DFT results

We ran HSE06 on Fr2LiTlCl6 (No. 225) and found that its calculated minimum direct band gap is 2.86 eV, its calculated band gap with SOC is 2.84 eV and its calculated minimum direct band gap with spin-orbit coupling is 2.84 eV. When Yb4Bi3O12 (No. 1) is calculated with r2SCAN, the calculated minimum direct band gap is 0.33 eV and the calculated band gap with SOC is 0.26 eV. We ran HSE06 on C11H14Cl3NO3 (No. 4) and found that its calculated minimum direct band gap is 5.40 eV and its calculated band gap with SOC is 5.40 eV. We ran HSE06 on C12H14Cl2N4Pd2 (No. 14) and found that its calculated minimum direct band gap is 2.23 eV and its calculated band gap with SOC is 2.00 eV. We ran HSE06 on Tl3CrSe3 (No. 11) and found that its calculated minimum direct band gap is 0.81 eV. When PtGeO4 (No. 65) is calculated with HSE06, the calculated minimum direct band gap is 1.25 eV, the calculated band gap with SOC is 1.55 eV and the calculated minimum direct band gap with spin-orbit coupling is 1.55 eV. When ZnBe2Te3 (No. 9) is calculated with GW (G0W0 from r²SCAN), the calculated minimum direct band gap is 3.55 eV, the quasiparticle weight at the valence band maximum is 0.80, the quasiparticle residue at the bottom of the conduction band is 0.81, the calculated band gap with SOC is 2.93 eV and the calculated minimum direct band gap with spin-orbit coupling is 3.37 eV. We ran HSE06 on Na2YOsO6 (No. 14) and found that its calculated minimum direct band gap is 0.81 eV. We ran HSE06 on ordered Mg0.5Hg0.5Se (No. 156) and found that its calculated minimum direct band gap is 1.11 eV, its calculated band gap with SOC is 0.98 eV and its calculated minimum direct band gap with spin-orbit coupling is 0.98 eV. When KIO2Cl2 (No. 63) is calculated with HSE06, the calculated minimum direct band gap is 4.58 eV, the calculated band gap with SOC is 4.46 eV and the calculated minimum direct band gap with spin-orbit coupling is 4.52 eV. We ran HSE06 on Mn2As2O7 (No. 12) and found that its calculated minimum direct band gap is 3.47 eV. When YI2F (No. 71) is calculated with HSE06, the calculated minimum direct band gap is 3.54 eV, the calculated band gap with SOC is 3.20 eV and the calculated minimum direct band gap with spin-orbit coupling is 3.44 eV. When C13H12BrF3O2 (No. 4) is calculated with HSE06, the calculated minimum direct band gap is 4.13 eV and the calculated band gap with SOC is 4.10 eV. When Rb2Pb(SeO3)2 (No. 166) is calculated with HSE06, the calculated minimum direct band gap is 4.77 eV, the calculated band gap with SOC is 3.99 eV and the calculated minimum direct band gap with spin-orbit coupling is 4.44 eV. When LiTcO2F4 (No. 113) is calculated with HSE06, the calculated minimum direct band gap is 4.23 eV and the calculated band gap with SOC is 4.17 eV. We ran HSE06 on KPb2IO6 (No. 14) and found that its calculated minimum direct band gap is 4.42 eV, its calculated band gap with SOC is 4.11 eV and its calculated minimum direct band gap with spin-orbit coupling is 4.27 eV. When LaAgSbF (No. 129) is calculated with r2SCAN, the calculated minimum direct band gap is 0.18 eV and the calculated band gap with SOC is 0.00 eV. We ran HSE06 on ordered Sn0.5Ge0.5Te (No. 166) and found that its calculated minimum direct band gap is 0.46 eV, its calculated band gap with SOC is 0.18 eV and its calculated minimum direct band gap with spin-orbit coupling is 0.23 eV. We ran HSE06 on Na2HgF4 (I41/amd) and found that its calculated minimum direct band gap is 4.53 eV, its calculated band gap with SOC is 4.02 eV and its calculated minimum direct band gap with spin-orbit coupling is 4.40 eV. We ran HSE06 on CuPdBr6 (C2/m) and found that its calculated minimum direct band gap is 1.50 eV. When CsBeAs (No. 12) is calculated with HSE06, the calculated minimum direct band gap is 2.40 eV and the calculated band gap with SOC is 2.15 eV. We ran HSE06 on Ba4SbS2 (Cmcm) and found that its calculated minimum direct band gap is 0.36 eV. When ordered Sr0.8Ca0.2Te (No. 139) is calculated with HSE06, the calculated minimum direct band gap is 2.46 eV, the calculated band gap with SOC is 2.09 eV and the calculated minimum direct band gap with spin-orbit coupling is 2.16 eV. We ran HSE06 on FeAs2 (No. 58) and found that its calculated minimum direct band gap is 1.74 eV and its calculated band gap with SOC is 1.29 eV. Measurements on FeAs2 (Pnnm) find a band gap of 0.2 eV (marcasite, single crystal, electrical resistivity).